Crystal; Space group; Case; measured; Method; Result
TaMo; Cmmm; -; -; DFT-LDA; "near-Fermi-level density of states (DOS, window half-width ≈ 0.2 eV) 0.705 states/eV per atom; average band velocity magnitude at E_F 6.655 10⁵ m/s"
AsW; P63mc, No. 186; -; -; PET-OMAD-S (machine-learned potential); ΔE_f 0.36 eV/atom
HgZnSeTe; R3m; (11-20) surface, 8.8 Å film; -; PBE+D3(BJ); computed band gap 1.05 eV
chalcopyrite AlCuS2; -; -; band gap 3.5 eV (optical absorption and thermoreflectance); GGA-PBEsol; "computed maximum bandgap in the neighbourhood of the Fermi energy 1.763 eV; computed energy of the lowest unoccupied state relative to the highest occupied state 1.763 eV"